Computed values

## orthorhombic YMnGa (space group Pnma, No. 62)
r2SCAN meta-GGA results
max. atomic moment: 3.93 Bohr magnetons
spontaneous magnetization: 0.00 T
absolute spin polarisation at the Fermi level: 0.00 %
FM stabilisation energy against the most favourable competing order: -71 meV per magnetic atom

## crednerite (CuMnO2)
r²SCAN+U results
V/N: 11.6 Å^3/atom
expt.: volume = 11.38 Å³/atom (diffraction)

## β1-Mg3In
r²SCAN+rVV10 results
V/N: 22.0 Å^3/atom

## orthorhombic HfReMn (space group Amm2, No. 38)
r2SCAN meta-GGA results
max. atomic moment: 2.99 Bohr magnetons
spontaneous magnetization: 0.00 T
absolute spin polarisation at the Fermi level: 0.00 %
FM stabilisation energy against the most favourable competing order: -92 meV per magnetic atom

## (11-20) rhombohedral CdAlBiTe surface (space group R3m, No. 160)
band alignment in G0W0 (on r²SCAN's bands) results
G0W0 ionization potential of the most stable surface: 5.41 eV
G0W0 electron affinity: 4.62 eV

## (110) orthorhombic Bi2WO6 surface (space group Aea2, No. 41)
r²SCAN+rVV10 results
remark: a learned potential puts a cut that couldn't be used 0.11 J/m² lower
E_vac − E_CBM (semilocal DFT): 3.92 eV
E_vac − E_VBM (semilocal DFT): 6.23 eV

## Y4ZnSe3 (space group I4/mmm)
r2SCAN meta-GGA results
ΔE_f: -1.64 eV per atom

## orthorhombic LaIn4 (space group Cmmm, No. 65)
r2SCAN meta-GGA results
mean formation energy of a set of vacancies: 0.67 eV

## Sc5GeS5 (space group C2/m)
r²SCAN+rVV10 results
B_0: 86 GPa

## triclinic SrCaTbBiO6 (space group P-1, No. 2)
r²SCAN+rVV10 results
density: 6.86 g/cm3
energy above the convex hull of competing phases: 5 meV/atom

## (121) tetragonal Ag4Ge surface (space group I4/m, No. 87)
r2SCAN meta-GGA results
remark: on (121), next to Ag
DFT-r2SCAN reaction barrier for H2 dissociation starting from the free molecule and clean surface: 1.032 eV
E_ads(dissociated H2, adjacent fragments, r2SCAN): 0.14 eV
transition-state energy E_TS for dissociative adsorption of H2 (r²SCAN): 1.03 eV

## La3Pd4Sb4 (space group Immm), (107) surface
RPBE results
non-dissociative H2O adsorption energy with the RPBE functional: -0.58 eV

## (101) orthorhombic YNiSn surface (space group Pnma, No. 62)
RPBE results
RPBE adsorption energy of H: -0.74 eV
RPBE adsorption energy of S: -2.517 eV
DFT-RPBE ΔΔE_ads(H − S): 1.77 eV

## hexagonal ZrMn2 (space group P6_3/mmc, No. 194)
r2SCAN meta-GGA results
lowest energy change on exchanging the positions of two dissimilar atoms: 1.65 eV

## monoclinic CaV2O6 (space group C2/m, No. 12)
r2SCAN meta-GGA results
calculated minimum direct energy gap: 3.22 eV

## tetragonal CuZn2GaS4 (space group I-42m, No. 121)
the study of doping limits (r²SCAN, against HSE06's band edges) results
upper limit of the Fermi level under n-type doping, measured down from the CBM: 0.84 eV
p-type pinning level E_pin − E_VBM: 0.37 eV

## monoclinic As16S17 (space group P2, No. 3)
r²SCAN+rVV10 results
V/N: 26.2 Å^3/atom

## rhombohedral Sc4As3Se (space group R-3m, No. 166)
r2SCAN meta-GGA results
density: 4.89 g/cm3
energy above the convex hull of competing phases: 9 meV/atom
cohesive energy per atom: 5.10 eV per atom
electronic DOS g(E_F): 0.26 per eV per atom

## ZrTiTe3 (space group P21/m), (10-1) surface
RPBE results
RPBE adsorption energy of H: 0.42 eV

## double perovskite Ca2FeWO6 (space group P2_1/c, No. 14), element: O, u: W 0
r²SCAN+U with 0 eV on W results
surface V_O formation energy: 5.07 eV

## tetragonal MgCdSi2As4 (space group I-4, No. 82)
r2SCAN meta-GGA results
B_0: 67 GPa

## triclinic ZnIn2SeS3 (space group P1, No. 1)
r²SCAN+rVV10 results
B_0: 41 GPa

## orthorhombic SrSbSe3 (space group P2_12_12_1, No. 19)
r²SCAN+rVV10 results
ΔE_f: -1.13 eV per atom

## (116) tetragonal Ni7ZnP2 surface (space group I4/mmm, No. 139)
r2SCAN meta-GGA results
O adsorption energy (r2SCAN): -0.39 eV
N adsorption energy (r2SCAN): -0.72 eV
difference in adsorption energies (N minus O) at the r²SCAN level: -0.332 eV